Crystal	Symmetry	Case	Theory	Volume [Å^3/atom]	expt.
Zn₄AuY	No. 216	-	LDA	15.3	-
dititanium oxide (Ti₂O)	No. 136	-	PET-MAD-S 1.6 (machine-learned potential)	12.2	-
RhYC	No. 131	-	r2SCAN	16.5	-
Ag₃RuMg₄	No. 123	-	revTPSS	17.1	-
Ti3Cu	Pm-3m	-	PBEsol	15.0	Ti3Cu (P4/mmm): volume 15.53 Å³/atom (diffraction)
C₁₈H₁₀Cl₂O₂S₂	No. 2	-	r2SCAN+D3(BJ)-ATM	11.1	volume 11.20 Å³/atom (130 K, diffraction)
ordered Hf₀.₅Ti₀.₅SnS₄	No. 12	(001)-plane biaxial strain: +3.6%	PET-MAD-S 1.6 (machine-learned potential)	24.0	-
rocksaline MoMgN₂	-	-	AM05	9.6	volume 9.68 Å³/atom (298 K, diffraction)